Simulation summary

Ni2AuCuIn8 (space group P422); PBEsol; bulk modulus B0: 87 GPa
TiKTe2 (space group R3m, #160); LDA; DOS near EF (about ±0.2 eV): 0.748 states/eV per atom; ⟨vF⟩: 2.665 10⁵ m/s; largest atomic spin magnetic moment: 0.000 μ_B
SnS2 (space group R-3m, #166), +1% biaxial strain in the (10-10) plane; HSE06+D3(BJ); computed direct gap Eg,dir: 2.525 eV; vs observed: unstrained SnS2 (P-3m1): smallest direct gap = 2.88 eV (optical measurement)
AlNaSi (space group P4/nmm, #129), -1% biaxial strain in the (001) plane; PBEsol; cell parameter a: 4.063 angstrom; lattice parameter c: 7.336 angstrom; density: 2.141 g/cc; average nearest-neighbor distance ⟨dNN⟩: 2.729 angstrom; shortest Na–X distance (X in the first shell): 3.085 angstrom; longest Na bond length in the first coordination shell: 3.501 angstrom; vs observed: unstrained AlNaSi (anti-PbFCl type, tetragonal, P4/nmm): a = 4.122, c = 7.363 Å (XRD)